Simulation summary

DFT-r2SCAN run on Sc4SbTe3 (space group I4/mmm) finished: volumetric mass density = 5.56 g/cc, formation energy with respect to competing phases = 52 meV per atom, energy of cohesion = 4.44 eV/atom, N(EF) = 0.58 per eV per atom
r2SCAN+rVV10 run on CdAlSbTe (space group Pmn21) finished: volumetric mass density = 5.11 g/cc, formation energy with respect to competing phases = 6 meV per atom, energy of cohesion = 2.96 eV/atom
DFT-HSE06 run on AgGaAl2As2Te2 (space group P-4m2) finished: magnetic moment per atom = 0.00 μB/atom
DFT-PBEsol run on HgBiSb (space group Cm) finished: magnetic moment per atom = 0.00 μB/atom
DFT-r2SCAN run on Fe2Al9 (space group P21/c), (110) surface finished: surface energy per unit area = 1.31 J m-2
r2SCAN, for the best-conducting or the mean polarisation run on Fe7Ni2 (space group P-3m1) finished: lowest plasmon energy ħω_p (highest-conductivity or averaged polarization) = 7.05 eV
r2SCAN+rVV10 run on ZrSnTe4 (space group Cmc21) finished: mean atomic volume = 32.0 Å^3/atom
HSE06+D3 run on CNI (space group R3m) finished: calculated band-gap energy = 4.46 eV
r2SCAN+rVV10 run on Hf2NbTe2 (space group I4/mmm) finished: compression modulus = 59 GPa
DFT-r2SCAN run on η-Hf3N2 finished: mean atomic volume = 13.8 Å^3/atom
r2SCAN+rVV10 run on Sn2Ge2O7 (space group P-1) finished: enthalpy of formation = -1.74 eV/atom
DFT-r2SCAN run on Li3TbP2 (space group P-3m1) finished: volumetric mass density = 4.13 g/cc, formation energy with respect to competing phases = -4 meV per atom
DFT-HSE06 run on M'-YTaO4 (space group P2/c) finished: calculated smallest direct gap = 6.15 eV, volumetric mass density = 7.53 g/cc, formation energy with respect to competing phases = -61 meV per atom [observed: YTaO4 (C2/c): band gap = 5.0 eV (transmittance); YTaO4 (M' monoclinic, P2/c): density = 7.55 g/cm³ (lightly doped phosphor)]
HSEsol run on HgBeS2 (space group I-42d) finished: magnetic moment per atom = 0.00 μB/atom
DFT-r2SCAN run on Sc2MgN (space group P63/mmc) finished: mean atomic volume = 17.8 Å^3/atom
DFT-r2SCAN run on TbNiGa4 (space group Cmcm), (100) surface, no spin finished: WF = 4.21 eV
DFT-r2SCAN run on Ba2ZrS4 (space group I4/mmm) finished: enthalpy of formation = -2.22 eV/atom
r2SCAN+rVV10 run on gallium(III) telluride (space group Cc), temperature: 600 finished: max. principal κL (600 K, BTE, r2SCAN) = 1.77 W/mK, κL (avg., isotopically pure, 600 K, r2SCAN-BTE) = 1.54 W/mK, four-phonon scattering fraction for heat-carrying modes at 600 K from the Boltzmann transport equation with r2SCAN = 18.3 %, cutoff MFP giving half of the total lattice thermal conductivity at 600 K by the BTE with the r2SCAN meta-GGA = 33.6 nm, κph,a (600 K, r2SCAN BTE) = 1.66 W/mK, lattice thermal conductivity along the b axis at 600 K (BTE, r2SCAN) = 1.25 W/mK
DFT-HSE06 run on MgAl2Te4 (space group I-4) finished: magnetic moment per atom = 0.00 μB/atom
r2SCAN+U run on Mg2MnAsO6 (space group P1) finished: shear modulus μ = 100 GPa, elastic modulus = 253 GPa
DFT-r2SCAN run on Sc2GaAs (space group Cmcm), (010) surface finished: surface energy per unit area = 0.82 J m-2
DFT-r2SCAN run on Pd8Te (411) (space group I4/mmm) finished: WF = 4.89 eV
AMSET without the carriers' screening of phonons (r2SCAN's bands fitted to HSE06's, with spin-orbit coupling) run on BiIn3S6 (space group P21/m) finished: polar optical phonon (POP) fraction of intrinsic electron scattering at 600 K = 97 %, ratio of the maximum n-type power factor along the best axis to the worst-axis power factor at the same carrier concentration (AMSET, 600 K) = 14.8, AMSET-calculated best-axis power factor (PF) at 600 K, maximized over electron concentration = 6.5 μW/(cm K²), electrical conductivity σ calculated with AMSET for 10¹⁹ cm⁻³ electron doping at 600 K = 5 S/cm, electron mobility at n = 10¹⁹ cm⁻³ and 600 K (AMSET) = 3 cm² V⁻¹ s⁻¹
Boltzmann equation in r2SCAN+U run on SrCa3O4 (space group C2/m) finished: relative contribution of phonon coherences to the lattice thermal conductivity at 300 K (BTE, r2SCAN+U) = 4.25 %, κL,max/κL,min at 300 K from the r²SCAN+U phonon BTE = 1.55, smallest principal value of the lattice thermal conductivity tensor at 300 K from the Boltzmann transport equation with r²SCAN+U = 6.28 W/mK, mean relative phonon linewidth at 300 K (BTE, r2SCAN+U) = 2.05 %, directionally averaged κL at 300 K (BTE, r2SCAN+U) = 7.73 W/mK, average lattice thermal conductivity at 300 K for a grain size of 20 nm (r2SCAN+U) = 3.53 W/mK
DFT-PBEsol run on MnFeCo2 (space group P4/mmm), compare: elements finished: volume V from the PBE functional revised for solids (PBEsol) = 11.12 Å^3/atom, PBEsol formation energy = 0.023 eV/atom, largest magnetic moment on any atom in GGA-PBEsol = 2.79 μ_B
DFT-r2SCAN run on InB3O6 (space group Pca21) finished: mean atomic volume = 8.3 Å^3/atom
Boltzmann equation in the hybrid HSE06 run on AgZnGaTe3 (space group Cm) finished: wave-like tunneling fraction of κL at 300 K from the Boltzmann transport equation with HSE06 = 1.86 %, κL anisotropy (max/min) at 300 K from the HSE06 phonon BTE = 1.30, HSE06-BTE phonon thermal conductivity at 300 K, minimised over all directions = 2.85 W/mK, mean frequency-normalised phonon linewidth at 300 K from HSE06 Boltzmann transport = 2.00 %, orientation-averaged phonon thermal conductivity at 300 K calculated with the HSE06 hybrid functional = 3.25 W/mK
r2SCAN+U with the gap of HSE06, with independent particles run on Y2CuO4 (space group Cmce) finished: extinction coefficient k of the film at 193 nm = 0.27, n (film, λ = 193 nm) = 2.24
DFT-r2SCAN run on FeGa2Al6 (space group P-62m) finished: volumetric mass density = 4.27 g/cc, formation energy with respect to competing phases = 57 meV per atom, energy of cohesion = 3.59 eV/atom, N(EF) = 0.23 per eV per atom
r2SCAN+rVV10 run on HoNi2B (space group P6422) finished: mean atomic volume = 13.0 Å^3/atom
DFT-PBEsol run on Ti3SiN2 (space group P63/mmc) finished: compression modulus = 222 GPa
r2SCAN+rVV10 run on K2PdS2 (space group Immm) finished: shear modulus μ = 22 GPa, elastic modulus = 55 GPa